Simulation summary

WTe3Se8 (space group R-3m), at 3 GPa by HISS → N(E) within ~0.4 eV of EF 0.280 states/eV per atom
LiSeAsS (space group Pm) by RPA@r²SCAN (remark: doubtful: it includes the strain energy of another functional's geometry) → formation energy -0.7 eV per atom
MgYIr2In2 (space group P-3m1) by HSE06 → atomic volume 20 A^3/atom
HgHf2Ti (space group P4/mmm) by mBEEF → atomic volume 20 A^3/atom
LaOBr (space group P4/nmm), at 1.5 GPa by PBEsol → atomic volume 20 A^3/atom [experiment: LaOBr (P4/nmm) at ambient pressure: volume = 21.31 Å³/atom (diffraction)]
A15 V3Pb (space group Pm-3n) by HISS → lowest zone-centre optic mode frequency (negative when imaginary) 64.26 cm⁻¹
ordered ZnGe0.5Si0.5P2 (space group I-4) by r²SCAN+D3(BJ) → formation energy -0.3 eV per atom
BeZnSeTe (space group R3m), uniaxial [1-100] strain of +1.5% by PBEsol (remark: without LO-TO splitting) → top zone-centre optical mode 517 cm⁻¹